First-principles data

| formula | space group | case | method | remark | result | measured |
|---|---|---|---|---|---|---|
| LiCuHf2N2Se2 | P2/m | - | hybrid DFT (HSE06) | - | calculated least direct gap 2.27 eV; calculated band gap with spin-orbit coupling 1.38 eV; density 8.40 g/cm³; energy above competing phases 87 meV/atom | - |
| B33 ZrNi | Cmcm, No. 63 | - | DFT (r2SCAN) | - | calculated band gap 0.00 eV | band gap = 0 eV (CrB type, a metal, no gap) |
| Li7Hf14N18 | C2/m | compare: mixture | RPBE against the same mixture relaxed again | - | energy in RPBE above the mixture of its competing phases 25 meV per atom | - |
| kesterite Cu2CdSnS4 | - | (101)-oriented surface | r2SCAN+rVV10 | - | surface energy 0.62 J/m2 | - |
| Co2 Ni2 Se5 | P63/mmc, No. 194 | - | r2SCAN+rVV10 | - | formation energy -0.29 eV/atom | - |
| Pt2 Rh1 | Immm, No. 71 | (012)-oriented surface | r2SCAN+rVV10 | - | work function 5.34 eV | - |
| Mo3 Na1 Se3 | P63/m, No. 176 | - | r2SCAN+rVV10 | - | volume 20.7 Å³/atom | - |
| Zr36Ni11N12Po | Pmm2 | compare: mixture | DFT-PBEsol | - | volume in PBEsol 15.98 Å³ per atom; formation energy in PBEsol -1.032 eV per atom | - |
| Ca1 Ce1 La4 Nb6 O24 | P-1, No. 2 | - | DFT (r2SCAN) | - | formation energy -3.36 eV/atom | - |
| Ba3 Ir6 O19 Rb1 | P21, No. 4 | neutral O vacancy (V_O) | DFT (r2SCAN) | - | change of the net moment by a vacancy 0.19 μB | - |
| rhombohedral LaFeO3 | R-3c | - | hybrid DFT (HSE06) | - | formation energy -2.73 eV/atom | LaFeO3 (Pnma): formation enthalpy = -1374 kJ/mol (298 K) |
| Ac1 Cs1 Te2 | P63/mmc, No. 194 | - | r2SCAN+rVV10 | - | density 5.60 g/cm³; energy above competing phases -110 meV/atom; cohesive energy 4.17 eV/atom | - |
| In1 Sn1 Ti2 | I4/mmm, No. 139 | - | DFT (r2SCAN) | - | magnetic moment 0.00 μB/atom | - |
| Ge1 Nd1 O6 Sb1 | P312, No. 149 | - | DFT (r2SCAN) | - | formation energy -2.33 eV/atom | - |
| Hg1 S8 | C2, No. 5 | (100)-oriented surface | DFT (r2SCAN) | on (100), next to S | energy of H2's fragments side by side in r2SCAN -1.97 eV | - |
| Au3 Pt13 Ti4 | P-3m1, No. 164 | (0001)-oriented surface, slab: large | RPBE | - | adsorption energy of H by RPBE -0.14 eV; adsorption energy of OH by RPBE 1.20 eV; adsorption energy of H less that of OH by RPBE -1.34 eV | - |
| Ca2 Hf1 O5 Zn1 | Pnma, No. 62 | - | DFT (r2SCAN) | - | density 5.60 g/cm³; energy above competing phases 41 meV/atom; cohesive energy 5.98 eV/atom | - |
| Ca1 O1 | - | ion: H, by: interstitial, directions: 1 | r2SCAN (on a learned potential's structures, which DFT didn't relax again where its forces were small, with any size correction from that potential's own relaxations) | - | migration barrier for interstitial H along the easiest path 0.65 eV | - |
| LiGaTe2 | P-4m2 | (112) surface | HSE06, as a correction to r2SCAN+rVV10 | about 1.6 eV less on a face of like energy | ionisation energy by HSE06 5.78 eV; electron affinity by HSE06 4.27 eV | - |
| Al2 Fe1 Ni4 Ti1 | P4/mmm, No. 123 | - | DFT (r2SCAN) | - | magnetic moment 0.00 μB/atom | - |
| KLiAgSbS4 | P-421m | (001) surface | r2SCAN+rVV10 | - | ionization potential 5.80 eV | - |
| CaZrP2 | R-3m | - | DFT (r2SCAN) | - | density 3.77 g/cm³; energy above competing phases -62 meV/atom; cohesive energy 5.12 eV/atom; states at Fermi level 0.11 per eV per atom | - |
| Ag1 Bi1 S2 | Fd-3m, No. 227 | - | r2SCAN+rVV10 | - | volume 22.0 Å³/atom | Ag1 Bi1 S2 (P-3m1): volume = 22.79 Å³/atom (diffraction) |
| cubic antiperovskite Ni3ZnN | - | - | DFT (r2SCAN) | - | shear modulus 77 GPa; Young's modulus 206 GPa | - |